First-principles data

NaMn(CN)₃ in R3̄ by DFT-r2SCAN -> ΔH_f -0.12 eV per atom
Li₂Co₅O₈ in C2/m by r2SCAN+U -> ΔH_f -1.43 eV per atom
TlAuTe in P2₁3 by DFT-PBEsol -> ΔH_f -0.10 eV per atom
ScAs in F4̄3m by DFT-HSE06 -> ΔH_f -1.04 eV per atom; vs measured: ScAs (Fm-3m): formation enthalpy = -1.39 eV/atom (298 K, thermochemical tables)
KHg₃ in Pm3̄n by DFT-r2SCAN -> ΔH_f -0.18 eV per atom; vs measured: KHg3 (phase not stated): formation enthalpy = -20 kcal/mol (298 K)
Rb₃LaV₂O₈ in P3̄m1 by DFT-r2SCAN -> ΔH_f -2.77 eV per atom
Sr₃NiCoO₅ in C2/c by r2SCAN+U -> ΔH_f -2.28 eV per atom
ThCI in C2/m by r2SCAN+rVV10 -> ΔH_f -1.03 eV per atom